Simulation summary

With optB86b-vdW, we obtain for CsGdCdSe3 (cesium gadolinium cadmium selenide) (Cmcm, orthorhombic) (remark: in its own antiferromagnetic order) a net magnetic moment μ of 0.0 Bohr magnetons per atom.
As measured, Hf (P63/mmc) has a bulk modulus of 110 GPa (hexagonal). Calculations on hcp Hf with r²SCANh yield a bulk modulus B0 of 112 GPa.
Experiment gives CuInTe2 (I-42d) a band gap of 0.95 eV (chalcopyrite, 298 K). Calculations on chalcopyrite CuInTe2 with HSE06 yield a computed band gap of 1.0 eV.
Experimentally, Pb3O4 (P42/mbc) has a formation enthalpy of -718.6 kJ/mol, or -1.064 eV/atom (298 K, Kubaschewski thermochemical tables). Calculations on tetragonal Pb3O4 with PBEsol yield a formation energy of -1.0 eV per atom.
With BLYP, we obtain for La5Ge3 (lanthanum germanide) (P63/mcm, hexagonal) a site-resolved spin magnetic moment of La of 0.00 μB.
Experiment gives Mg3Al2Si3O12 (Ia-3d) a = 11.459 Å (pyrope, synthetic end member). Calculations on Mg3Al2Si3O12 (Ia-3d, cubic) with BEEF-vdW yield a lattice parameter along the a axis of 11.577 angstrom.
With BLYP, we obtain for Sc3CrO6 (scandium chromium oxide) (R-3, rhombohedral) (remark: without LO-TO splitting) an ω_max(Γ) of 648 cm^-1.
As measured, CuGaS2 (I-42d) has an electronic permittivity of 6.15 (chalcopyrite). With r²SCAN0, we obtain for chalcopyrite CuGaS2 (I-42d, tetragonal) an electronic contribution to the dielectric constant of 5.96.
With PBE+D3, we obtain for Ba4Ru3O10 (Cmce) a formation energy of -2.0 eV per atom.
Calculations on Na2Mg(CO3)2 (R-3) with optB88-vdW yield an effective isotropic shear modulus μ of 40.0 GPa, an isotropic Young's modulus of 102 GPa, an orientation-averaged Poisson's ratio of 0.272, an elastic constant C11 of 180 GPa, an elastic constant C12 of 47.6 GPa and an elastic constant C13 of 33.7 GPa.
Calculations on AlB2-type NbB2 (P6/mmm) with revPBE+D3 yield a volume of 9 A^3/atom.
Calculations on BGO (Bi4Ge3O12) with RPBE yield a bulk modulus B0 of 33 GPa.
When FeV2O4 (Fd-3m) is measured, the ordered moment is 0.85 μB (spinel, for V). Calculations on spinel FeV2O4 with PBE0 yield a site-resolved spin magnetic moment of Fe of 3.37 μB and a site-resolved spin magnetic moment of V of 1.56 μB.
Calculations on B2 ScAl (Pm-3m, cubic) with PBE0 yield a formation energy of -0.5 eV per atom.
In experiments on CaF2 (Fm-3m), the highest zone-centre phonon is 320 cm⁻¹ (fluorite, Raman spectroscopy). Calculations on CaF2 (calcium fluoride) (Fm-3m, cubic) with B3LYP (remark: without LO-TO splitting) yield an ω_max(Γ) of 316 cm^-1.
Experiment gives CuGaSe2 (I-42d) a bulk modulus of 71 GPa (chalcopyrite). Calculations on chalcopyrite CuGaSe2 (I-42d) with revPBE+D3 yield a bulk modulus B0 of 71 GPa.